First-principles data

CoNi7 (Fm-3m) | LDA | net magnetization: 0.7 μB/atom
tetragonal Co3GeAl2 (P4/mmm, no. 123) | PBEsol | net magnetization: 0.2 μB/atom
tetragonal AgMn2GaSe4 (I-42m, no. 121), in the unit cell of AgCd2GaSe4 | PBE0 | net magnetization: 1.2 μB/atom
monoclinic FeAlO4 (P21/c, no. 14) | HSE06 (remark: not the ground state) | net magnetization: 0.5 μB/atom
L12 Fe3Ge, uniaxially strained by -3% along [111] | PBEsol | net magnetization: 1.5 μB/atom [observed: unstrained Fe3Ge (cubic L1_2 (ε1), Pm-3m): saturation moment per atom = 1.65 μB (0 K)]
hexagonal ScMnPb (P63/mmc, no. 194) | PBEsol+SOC | net magnetization: 1.0 μB/atom
trigonal Sr3Fe2PbO9 (P-3m1, no. 164) | mBEEF | net magnetization: 0.5 μB/atom
tetragonal CaCoMnGe2 (I-4m2, no. 119), (001) biaxial strain, ε = +1% | LDA | net magnetization: 0.4 μB/atom
monoclinic Ni2MnCu (C2/c, no. 15) | AM05 (remark: not the ground state) | net magnetization: 1.1 μB/atom
trigonal Co3Ag2Ru3 (P3m1, no. 156), in the unit cell of Co3Ag2Cu3 | PBEsol (remark: doubtful) | net magnetization: 0.2 μB/atom
tetragonal Cu2CoI4 (I-42m, no. 121) | r2SCAN | net magnetization: 0.0 μB/atom
monoclinic MnCoNi10 (C2/m, no. 12) | optB86b-vdW | net magnetization: 0.9 μB/atom
orthorhombic MoCo2 (Immm, no. 71) | PBEsol | net magnetization: 0.3 μB/atom
trigonal Mo2MnS2Se4 (P3m1, no. 156) | r2SCAN (remark: not the ground state) | net magnetization: 0.3 μB/atom
rhombohedral NaLa2FeO6 (R-3, no. 148) | r²SCANh | net magnetization: 0.3 μB/atom
tetragonal Co2NiAl (P4/mmm, no. 123) | r²SCAN+SOC | net magnetization: 0.8 μB/atom
MnIn (P6/mmm), -2% uniaxial strain along [11-20] | PBEsol+SOC | net magnetization: 1.5 μB/atom
hexagonal Ti3RhAl3Sn2 (P-62m, no. 189), in the unit cell of Sc3RhAl3Sn2 | HSE06 | net magnetization: 0.4 μB/atom
trigonal TaTi4CN4 (P3m1, no. 156) | HSE06 | net magnetization: 0.2 μB/atom
L12 CrPt3 (Pm-3m, no. 221), (001) biaxial strain, ε = +0.75% | PBEsol | net magnetization: 0.7 μB/atom [observed: unstrained CrPt3 (Cu3Au type, Pm-3m): saturation moment per atom = 0.545 μB (0 K, ordered state)]
trigonal RuCoPbO6 (P312, no. 149) | HSE06 | net magnetization: 0.3 μB/atom
monoclinic FeTaSe3 (P21/m, no. 11) | rVV10 (remark: not the ground state) | net magnetization: 0.3 μB/atom
rhombohedral erbium oxide fluoride | r²SCAN0 | net magnetization: 1.0 μB/atom
eta-trimanganese dinitride, uniaxially strained by -2.4% along [001] | PBEsol+SOC | net magnetization: 0.0 μB/atom
Fe2Al3 (P-3m1), on the lattice of Fe2Ga3 | r2SCAN | net magnetization: 0.8 μB/atom
antiperovskite Er3InC (Pm-3m, no. 221) | LDA (VWN) (remark: not the ground state) | net magnetization: 1.7 μB/atom
rhombohedral ZnCrF6 (R-3, no. 148) | vdW-DF-cx | net magnetization: 0.2 μB/atom
rhombohedral manganese(II) carbodiimide (R-3m, no. 166) | WC | net magnetization: 0.0 μB/atom
Fe2Pd (Cmmm) | HISS | net magnetization: 2.3 μB/atom
L12 Mn3Ge (Pm-3m, no. 221), under uniaxial strain of +2.4% in the [001] direction, other dimensions fixed | r²SCAN+SOC | net magnetization: 2.4 μB/atom [observed: unstrained Mn3Ge (D0_22, I4/mmm): saturation moment per atom = 0.23 μB (298 K, composition Mn3.4Ge)]
cubic perovskite strontium ferrate(IV) | HSE12 | net magnetization: 0.8 μB/atom [observed: saturation moment per atom = 0.7 μB (in a saturating field, 4 K, pulsed-field magnetization along [111])]
1T-vanadium(IV) sulfide | r2SCAN | net magnetization: 0.3 μB/atom